Calculated properties

O6Pb2TiZr in P4/mmm by DFT-HSE06 → theoretical direct gap Eg,dir 3.348 eV
beta-BiI in C2/m, +1% biaxial strain in the (100) plane by HSE06@PBE → theoretical direct gap Eg,dir 0.997 eV [experiment: BiI (C2/m): band gap = 0.14 eV (ARPES on cleaved)]
rutile germanium(IV) oxide in P42/mnm, (001) in-plane biaxial strain of +2.4% by HSE06@PBE → theoretical direct gap Eg,dir 3.204 eV [experiment: unstrained GeO2 (rutile, P42/mnm): band gap = 4.68 eV]
AlB2GaN4 in Cm, (100) in-plane biaxial strain of -2% by DFT (LDA) → theoretical direct gap Eg,dir 4.041 eV